| Compound | Symmetry | System | Theory | Result | observed |
|---|---|---|---|---|---|
| CsHF | C2/m | - | r²SCAN | minimum optical phonon frequency ω_min at the Γ point (imaginary modes negative) 34.32 cm⁻¹; direction-averaged optical dielectric constant 2.061; directionally averaged long-wavelength refractive index 1.435 | - |
| β-gallium oxide | C2/m | -2% biaxial strain in the (001) plane | r²SCAN | minimum optical phonon frequency ω_min at the Γ point (imaginary modes negative) 111.2 cm⁻¹; direction-averaged optical dielectric constant 3.757; directionally averaged long-wavelength refractive index 1.938 | unstrained Ga2O3 (C2/m): electronic permittivity = 3.7 (square of refractive index), refractive index = 1.93 |
| CuIrBa₂ | R3m | at 2 GPa | GGA-PBEsol | minimum optical phonon frequency ω_min at the Γ point (imaginary modes negative) 61.55 cm⁻¹ | - |
| TiNBr | R-3m | -2% uniaxial strain along [11-20] | rVV10 | minimum optical phonon frequency ω_min at the Γ point (imaginary modes negative) 76.31 cm⁻¹ | - |
| CdMgSTe | P3m1 | - | PET-OMat-S+D3(BJ) (machine-learned potential) | minimum optical phonon frequency ω_min at the Γ point (imaginary modes negative) 33.23 cm⁻¹ | - |
| Cs₅HBr₃F | Cm | - | GGA-PBEsol | minimum optical phonon frequency ω_min at the Γ point (imaginary modes negative) 22.49 cm⁻¹; direction-averaged optical dielectric constant 2.735; directionally averaged long-wavelength refractive index 1.654 | - |
| rhombohedral bismuth telluride | R-3m | at 6 GPa | rVV10 | minimum optical phonon frequency ω_min at the Γ point (imaginary modes negative) 49.54 cm⁻¹; isotropic average of the lattice thermal conductivity tensor at 300 K 4.215 W/mK; κ_L (⊥ c, 300 K) 3.986 W/mK; c-axis component of the lattice thermal conductivity tensor at 300 K 4.672 W/mK; mean phonon thermal conductivity κ_ph at 300 K, excluding phonon-isotope scattering 4.257 W/mK | Bi2Te3 (R-3m) at ambient pressure: thermal conductivity = 1.1 W/(m K) (in the basal plane, 295 K, less the electrons' part), thermal conductivity = 1.29 W/(m K) (single crystal, along c); Bi2Te3 (trigonal, R-3m) at ambient pressure: thermal conductivity = 3 W/(m K) (polycrystal, 298 K) |
| SnZn₂AuLa | I4mm | - | HISS | minimum optical phonon frequency ω_min at the Γ point (imaginary modes negative) 44.80 cm⁻¹ | - |
| Ni₃W | I4/mmm | - | PET-OMat-S (machine-learned potential) | minimum optical phonon frequency ω_min at the Γ point (imaginary modes negative) 166.9 cm⁻¹ | - |
| Nb2Mo | Cmcm | - | MACE-MPA-0 (machine-learned potential) | minimum optical phonon frequency ω_min at the Γ point (imaginary modes negative) 127.4 cm⁻¹ | - |
| Rh₂TiY | P4/mmm | - | HSE | minimum optical phonon frequency ω_min at the Γ point (imaginary modes negative) 97.56 cm⁻¹ | - |
| orthorhombic nickel germanide | - | -2% uniaxial strain along [001] | HSE | minimum optical phonon frequency ω_min at the Γ point (imaginary modes negative) 109.2 cm⁻¹ | - |
| Cu₂PtMn | I4/mmm | - | HSE | minimum optical phonon frequency ω_min at the Γ point (imaginary modes negative) 134.2 cm⁻¹ | - |
| Ga6N5As | P31m | - | r²SCAN | minimum optical phonon frequency ω_min at the Γ point (imaginary modes negative) 117.2 cm⁻¹; isotropic average of the lattice thermal conductivity tensor at 300 K 52.34 W/mK; κ_L (⊥ c, 300 K) 50.45 W/mK; c-axis component of the lattice thermal conductivity tensor at 300 K 56.13 W/mK; mean phonon thermal conductivity κ_ph at 300 K, excluding phonon-isotope scattering 55.12 W/mK | - |
| SnGaAlI₆ | R3 | - | r²SCAN+D3(BJ) | minimum optical phonon frequency ω_min at the Γ point (imaginary modes negative) 22.50 cm⁻¹ | - |
| La₆Sb₃Se₂S | C2/m | -1.5% uniaxial strain along [010] | CHGNet 0.3.0 (machine-learned potential) | minimum optical phonon frequency ω_min at the Γ point (imaginary modes negative) 33.80 cm⁻¹ | - |
| NiSiGe | Pmn2₁ | - | GGA-PBEsol | minimum optical phonon frequency ω_min at the Γ point (imaginary modes negative) 56.49 cm⁻¹ | - |
| Y2AlSi2 | Immm | - | PET-OMAD-S (machine-learned potential) | minimum optical phonon frequency ω_min at the Γ point (imaginary modes negative) 137.3 cm⁻¹ | - |
| Zn₂Hg₂BeSe₅ | I-4m2 | - | MACE-MPA-0 (machine-learned potential) | minimum optical phonon frequency ω_min at the Γ point (imaginary modes negative) 24.30 cm⁻¹ | - |
| InAl₃AsBi₃ | Amm2 | - | r²SCAN | minimum optical phonon frequency ω_min at the Γ point (imaginary modes negative) 36.93 cm⁻¹; isotropic average of the lattice thermal conductivity tensor at 300 K 12.38 W/mK; mean phonon thermal conductivity κ_ph at 300 K, excluding phonon-isotope scattering 12.38 W/mK | - |
| hafnium germanate | Pmn2₁ | - | r²SCAN | minimum optical phonon frequency ω_min at the Γ point (imaginary modes negative) -42.69 cm⁻¹; direction-averaged optical dielectric constant 4.684; directionally averaged long-wavelength refractive index 2.164 | - |
| NiCoZrSi₂ | I-4m2 | +2% uniaxial strain along [001] | r²SCAN | minimum optical phonon frequency ω_min at the Γ point (imaginary modes negative) 163.7 cm⁻¹ | - |
| Mg3NBi | Pm-3m | - | PET-OMat-S+D3(BJ) (machine-learned potential) | minimum optical phonon frequency ω_min at the Γ point (imaginary modes negative) 148.8 cm⁻¹; isotropic average of the lattice thermal conductivity tensor at 300 K 6.066 W/mK; mean phonon thermal conductivity κ_ph at 300 K, excluding phonon-isotope scattering 6.187 W/mK | - |
| Pb3Mg2S5 | R-3m | - | GGA-PBEsol | minimum optical phonon frequency ω_min at the Γ point (imaginary modes negative) 37.17 cm⁻¹ | - |
| CdMg₂P₂ | P3m1 | - | GGA-PBEsol | minimum optical phonon frequency ω_min at the Γ point (imaginary modes negative) 113.1 cm⁻¹ | - |
| Ti₆CO₂ | P-31m | - | GGA-PBEsol | minimum optical phonon frequency ω_min at the Γ point (imaginary modes negative) 167.9 cm⁻¹ | - |
| ordered Hf₀.₅Ti₀.₅Al | P4/mmm | - | HSE | minimum optical phonon frequency ω_min at the Γ point (imaginary modes negative) 218.4 cm⁻¹ | - |
| TlK₂AsCl₆ | R3 | +0.8% biaxial strain in the (11-20) plane | r²SCAN | minimum optical phonon frequency ω_min at the Γ point (imaginary modes negative) 39.49 cm⁻¹ | - |
| Cd₂CaK₂Te₄ | C2/m | - | GGA-PBEsol | minimum optical phonon frequency ω_min at the Γ point (imaginary modes negative) 39.31 cm⁻¹ | - |
| Mn₃V₆Ti₂Hf | Immm | - | GGA-PBEsol | minimum optical phonon frequency ω_min at the Γ point (imaginary modes negative) 129.5 cm⁻¹ | - |
| CuC₂NH₂Br | P-1 | +2.4% biaxial strain in the (010) plane | HSE06+D3(BJ) | minimum optical phonon frequency ω_min at the Γ point (imaginary modes negative) 47.47 cm⁻¹ | - |
| Pt₅TiP | P4/mmm | +1.5% shear strain between [110] and [001] | GGA-PBEsol | minimum optical phonon frequency ω_min at the Γ point (imaginary modes negative) 72.44 cm⁻¹ | - |